{"formula": "tetragonal Al5 Si1 Zr2", "sg": "P4/mmm", "xc": "r2SCAN", "atomic volume [Å³/atom]": 17.0}
{"formula": "orthorhombic Cd1 S1 Te1 Zn1", "sg": "Pmm2", "xc": "HSE06", "atomic volume [Å³/atom]": 27.1}
{"formula": "Sc3Hf2Pt2Au3Sn5", "sg": "Imm2", "xc": "HSE06", "atomic volume [Å³/atom]": 21.9}
{"formula": "Hf2B2N", "sg": "P-6m2", "xc": "r2SCAN", "atomic volume [Å³/atom]": 10.6}
{"formula": "rhombohedral potassium iodate", "sg": "R3c", "xc": "r2SCAN", "atomic volume [Å³/atom]": 17.8, "observed": "KIO3 (P1): volume 17.76 Å³/atom (diffraction)"}
{"formula": "triclinic Co1 Fe2 P6", "sg": "P-1", "xc": "r2SCAN", "atomic volume [Å³/atom]": 12.7}
{"formula": "orthorhombic Be3 Se4 Zn1", "sg": "Pmn21", "xc": "r2SCAN+rVV10", "atomic volume [Å³/atom]": 18.3}
{"formula": "Ba2La2Nd2Mg3HfTa2O18", "sg": "P21/c", "xc": "r2SCAN", "atomic volume [Å³/atom]": 13.0}
{"formula": "orthorhombic Ac1 Pb3", "sg": "Cmcm", "xc": "r2SCAN", "atomic volume [Å³/atom]": 34.2}
{"formula": "trigonal Pt2 Re1", "sg": "P-3m1", "xc": "optB86b-vdW", "atomic volume [Å³/atom]": 15.1}
{"formula": "Ca2MgHgS4", "sg": "P-3m1", "xc": "r2SCAN", "atomic volume [Å³/atom]": 23.9}
{"formula": "triclinic Hf3 La2 O12 Y2", "sg": "P-1", "xc": "HSE06", "atomic volume [Å³/atom]": 13.9}